1. Ta3O8 [Pmma]: r2SCANh cell volume per atom 13 Å3/atom [experimental value: volume 13.02 Å³/atom (diffraction)]
2. BiInTe [P3m1]: HSE06 with spin-orbit coupling HSE06 band gap reduction due to spin-orbit coupling 0.00 eV
3. Sr2CuTeO6 [I4/m]: r2SCAN+U max. atomic moment 0.73 μB, saturation magnetisation μ_0M_s 0.00 T, lowest energy among non-FM spin configurations, referenced to FM -3 meV per magnetic atom [experimental value: ordered moment 0.69 μB (for Cu, at 1.5 K, by neutron diffraction)]
4. Fe7Co [Im-3m]: r²SCAN max. atomic moment 2.82 μB, saturation magnetisation μ_0M_s 2.55 T, Fermi-level spin polarization magnitude 64.2 %, lowest energy among non-FM spin configurations, referenced to FM 181 meV per magnetic atom
5. GaAlO2 [R-3m]: r²SCAN density ρ 5.19 g/cm3, signed distance to the hull of all other phases (positive above) 97 meV per atom, energy of cohesion 5.44 eV atom⁻¹, density of states at the Fermi energy 0.01 per eV per atom
6. Mn4Al11 [P-1]: r²SCAN max. atomic moment 2.62 μB, saturation magnetisation μ_0M_s 0.12 T, Fermi-level spin polarization magnitude 10 %
7. BaNb7O9 [P4/mmm]: PBEsol+DMFT at 600 K, paramagnetic mass enhancement m*/m from DFT+DMFT 1.11, Sommerfeld coefficient γ per formula unit from DMFT 13.0 mJ/(mol K²), DMFT local moment μ_loc (instantaneous) 1.58 μB, DMFT persistent local moment 0.12 μB, E_g (DMFT, paramagnetic) 0.0 eV
8. Zn2SeS [P-4m2]: HSE06 calculated minimum direct band gap 2.76 eV, calculated electronic band gap E_g with SOC included 2.66 eV
9. Ta2CrB2 [P4/mbm]: r²SCAN enthalpy of formation -0.7 eV atom⁻¹
10. Ba6Y2Al4O15 [P2/c]: r²SCAN enthalpy of formation -3.3 eV atom⁻¹
11. MgFe(CO3)2 [R-3]: r²SCAN (remark: the magnetic order is undecided) max. atomic moment 3.46 μB, saturation magnetisation μ_0M_s 0.49 T, lowest energy among non-FM spin configurations, referenced to FM 0.0 meV per magnetic atom
12. CuMnTeO6 [Pc]: r²SCAN magnetization M 0.2 Bohr magnetons per atom
13. Sr2Sn [Fm-3m], light: 638, lifetime: 1, gap: HSE06, bands: semilocal: a photovoltaic cell's simulation (drift-diffusion, with HSE06's gap and AMSET on r2SCAN's bands) laser power converter efficiency at a wavelength of 638 nm 12.9 %, open-circuit voltage under 638 nm laser illumination 0.40 V, short-circuit responsivity under a 638 nm laser 467 mA/W, PV cell fill factor under monochromatic laser light at 638 nm 69 %
14. Li2AgF6 [P4_2/mnm]: r²SCAN max. atomic moment 0.39 μB, saturation magnetisation μ_0M_s 0.00 T, lowest energy among non-FM spin configurations, referenced to FM -28 meV per magnetic atom
15. CrNi4 [I4/m]: revTPSS cell volume per atom 10 Å3/atom
16. K2CuAs(110) slab [Cmcm]: r2SCAN+rVV10 surface energy 0.5 J m-2
17. α-Co2SiO4: r2SCAN+U enthalpy of formation -2.1 eV atom⁻¹ [experimental value: formation enthalpy -1406.7 kJ/mol (olivine, 298.15 K)]
18. Ta3GaC [Cmcm]: r²SCAN bulk modulus B 234 GPa
19. Mn3Ga [Fm-3m]: r²SCAN shear modulus μ 40 GPa, Young modulus 106 GPa
20. LiV3O3F7 [P1]: r2SCAN+U calculated minimum direct band gap 1.40 eV
21. MoNiSi [Pnma]: r²SCAN enthalpy of formation -0.5 eV atom⁻¹
22. L12 ScAl3: r²SCAN density ρ 3.06 g/cm3, signed distance to the hull of all other phases (positive above) -83 meV per atom, energy of cohesion 4.18 eV atom⁻¹, density of states at the Fermi energy 0.30 per eV per atom [experimental value: density 3.032 g/cm³ (X-ray density)]
23. HfPd2Cu [I4/mmm]: r²SCAN cell volume per atom 15 Å3/atom
24. Pr5Sn3 [P6_3/mcm]: r²SCAN enthalpy of formation -0.8 eV atom⁻¹
25. Cu3MgFe2O8 [R-3m]: r²SCAN calculated bandgap energy 0.0 eV
26. Ge2TeS2 [Cc]: r2SCAN+rVV10 magnetization M 0.0 Bohr magnetons per atom
27. CoOF [P2_1]: r2SCAN+U shear modulus μ 70 GPa, Young modulus 185 GPa
28. FeCoAs4 [P2/m], (110) surface: r²SCAN work function 5.0 eV
29. YSb3S6(20-1) slab [P2_1/m]: r2SCAN+rVV10 surface energy 0.4 J m-2
30. LaPd2Al2(111) slab [P4/nmm]: r²SCAN surface energy 1.3 J m-2
31. MgNi2F6 [P4_2/mnm]: r2SCAN+U shear modulus μ 47 GPa, Young modulus 125 GPa
32. InSb3Se6 [P2_1/m]: HSE06, with r2SCAN's spin-orbit correction calculated cell absorber E_g 0.61 eV